Simulation summary

[PET-MAD-S 1.6 (machine-learned potential)] VSiC2 (P63mc): second-order elastic constant C44 = 74.04 GPa, highest Gamma-point phonon wavenumber of the calculated cell = 783.8 1/cm, Poisson's ratio from the Hill-averaged bulk and shear moduli = 0.316, polycrystalline longitudinal sound velocity = 9.325 km/s, transverse elastic wave velocity in the polycrystal = 4.835 km/s, Debye temperature (elastic) = 725.8 K
[PBE+D3(BJ)] ordered GaSe0.5S0.5, ultrathin sheet, two monolayers in the same orientation, sulfur above gallium: unit-cell parameter a = 3.680 Å, mean nearest-neighbour distance = 2.409 Å, thickness excluding van der Waals radii = 12.53 Å, centre-to-centre interlayer spacing = 7.808 Å
[DFT-PBEsol] Zr2TaTiSi4 (Pm), (1+1) SL: formation energy = -0.8 eV/atom
[PBE+D3(BJ)] AsSbSe2Te, sheet, two layers, turned 180°, Se over As (remark: doubtful): E_vac − E_VBM = 5.3 eV
[DFT (LDA)] Bi2Te3, ultrathin sheet, bilayer, 180° twist, Te on top of Te: electron affinity = 4.6 eV
[DFT (LDA)] Ag: volume = 16 Å³/atom [measured: volume = 17.06 Å³/atom (diffraction)]
[PBE+D3(BJ)] InSe, ultrathin sheet, bilayer, 0° twist, Se at the hollow site: calculated min. direct gap = 1.099 eV
[HSE06@PBE] PtSe2, ultrathin sheet, two monolayers in the same orientation, selenium above platinum: electron affinity = 4.4 eV
[rev-vdW-DF2] MoReS2TeSe (Pm), 1 + 1 superlattice: formation energy = -0.4 eV/atom
[DFT (LDA)] TaSSe, ultrathin sheet, bilayer, 0° twist, Se at the hollow site (remark: doubtful): vacuum work function = 6.0 eV
[DFT-PBEsol] NaMgSb (P4/nmm): formation energy = -0.5 eV/atom
[DFT (LDA)] PtO2, ultrathin sheet, bilayer, 180° twist, O on top of O: E_vac − E_VBM = 7.0 eV
[DFT-PBEsol] Sr2MgZnF8 (P4/mmm), (1+1) SL: volume = 13 Å³/atom
[revPBE] InGaAl2P4 (P-4m2), 1 + 1 superlattice: directionally averaged hole effective mass (harmonic mean) = 0.267 m_e
[rev-vdW-DF2] PdBrCl (R-3m), (4+4) SL: density ρ = 5.465 g/cc, mean nearest-neighbour distance = 2.585 Å, unit-cell parameter a = 3.758 Å, unit-cell parameter c = 66.13 Å, Br–neighbour distance averaged over the 3 closest atoms = 2.641 Å, Cl–neighbour distance averaged over the 3 closest atoms = 2.533 Å
[PBE+D3(BJ)] In2GaAlSb2As2 (Pm), 1 + 1 superlattice: calculated band gap Eg = 0.0 eV
[DFT-PBEsol] ordered Ge0.75Sn0.25 (P3m1): density of states within about 0.4 eV of the Fermi energy = 0.132 states/eV per atom
[DFT-r2SCAN] Li2CuGe (F-43m): density of states within about 0.4 eV of the Fermi energy = 0.257 states/eV per atom
[DFT-PBE] KNaTaNbO6 (R3), (1+1) SL (remark: doubtful): directionally averaged hole effective mass (harmonic mean) = 1.708 m_e
[DFT-PBE] Pd3CoS2Te2 (P3m1): formation energy = -0.2 eV/atom
[BLYP+D3] ordered AlSe0.5S0.5, ultrathin sheet: calculated min. direct gap = 2.899 eV
[MACE-MPA-0 (machine-learned potential)] chalcopyrite CdGeAs2: formation energy = -0.1 eV/atom [measured: formation enthalpy = -64.8 kJ/mol]
[MACE-MPA-0 (machine-learned potential)] PdFeCoNi (Pmmm): Hill shear modulus = 90.76 GPa, Hill Young's modulus EH = 233.3 GPa, highest Gamma-point phonon wavenumber of the calculated cell = 234.9 1/cm
[DFT-PBE] CaMg2Sb2 (P-3m1): directionally averaged hole effective mass (harmonic mean) = 0.213 m_e